Formula & Space group & System & Functional & Remark & CBM effective mass [m₀] & lab value \\
\hline
Ge$_5$SnN$_8$ & R$\bar{3}$m, #166 & - & mBJ & - & 0.22 & - \\
lanthanum lutetium oxide & P3m1, #156 & lattice fixed to that of LaScO$_3$ & PW91 & doubtful & 1.27 & - \\
Na$_4$Au$_2$SbAs & Amm2, #38 & under biaxial strain of -1.5% in the (100) plane & PBEsol & doubtful: the gap is so narrow that the bands may be inverted & 0.12 & - \\
GeBi$_3$SbSe$_7$ & P3m1, #156 & - & r2SCAN & - & 0.18 & - \\
Sr2MgWO6 & I4/m & - & PBE & - & 1.24 & - \\
InGaP2 & Cm & at 1 GPa & PBE+D3 & - & 0.09 & InGaP2 (alloy, F-43m): electron mass 0.092 m_e (film, optically detected cyclotron resonance) \\
Mg$_2$SSe & P3m1, #156 & - & MS2 & - & 0.26 & - \\
RbPbI$_2$Br & P4/mmm, #123 & - & PBEsol & - & 0.15 & - \\